First-principles data

DFT-LDA predicts that HfPtS4 (P2/m) (-0.8% uniaxial strain along [001]) has a hole eff. mass (directional harmonic avg.) of 0.532 m_e.

MS2 predicts that CaSrSn2O6 (P4/mmm) has a conduction-band effective mass of 0.22 m_e.

Measurements on unstrained Cu2ZnSnS4 (I-4) find a volume of 20.02 Å³/atom (293 K, diffraction). PET-OMat-S (machine-learned potential) predicts that Cu2ZnSnS4 (I-42m) (+1.5% biaxial strain in the (110) plane) has an atomic volume of 20.7 Å^3/atom.

PET-OMat-S (machine-learned potential) gives stannite CuZn2GaSe4 a formation energy from the elements of -0.59 eV/atom.

WC gives MnFeCo3Ni3 (P4mm) (on the lattice of MnFePd3Ni3) a density of states N(E) averaged over approximately EF ± 0.2 eV of 1.162 states/eV per atom, a degree of spin polarisation around EF of -67.09 % and a maximum local spin moment of 3.520 Bohr magnetons.

rev-vdW-DF2 gives Cd2HgTe3 (C222) (+3% biaxial strain in the (001) plane) a calculated bandgap energy of 0.00 eV.

GGA-PBE predicts that TaRuN2 (P-6) has a density of states N(E) averaged over approximately EF ± 0.4 eV of 0.617 states/eV per atom.

Measurements on unstrained Li3N (P6/mmm) find a volume of 11.36 Å³/atom (diffraction). PET-MAD-S 1.6 (machine-learned potential) predicts that α-Li3N (+1% uniaxial strain along [0001]) has an atomic volume of 11.0 Å^3/atom.

GGA-PBE gives Al4PAs3 (Pmm2) (+3% biaxial strain in the (001) plane) an E(ε) − E(0) of 13.39 meV/atom and a mean in-plane stress (negative in compression) of 3.036 GPa.

In the lab, SbO2 (Pna21) at ambient pressure shows a volume of 12.83 Å³/atom (diffraction). GGA-PBEsol gives SbO2 (Fm-3m) (at 16 GPa) an atomic volume of 11.1 Å^3/atom.

GGA-PBEsol gives Rb2N2O3S3 (Pm) an atomic volume of 21.8 Å^3/atom.

r2SCAN0 gives LuScTa2O8 (P2) a calculated bandgap energy of 6.93 eV.

GGA-PBE gives NaAg3I4 (P-43m) (remark: without LO-TO splitting) a top zone-centre optical mode of 144 cm⁻¹.

GGA-PBEsol predicts that Pd2Pt6GeSi7 (Pm) has an atomic volume of 15.0 Å^3/atom.

As measured, LaYO3 (Pnma) has a static permittivity of 29 (film, La2O3 and Y2O3 combined 1:1). GGA-PBEsol gives LaYO3 (P3m1) (+3% biaxial strain in the (0001) plane) a static relative permittivity of 25.2.

GGA-PBE gives cubic ScLaO3 a formation energy from the elements of -3.31 eV/atom.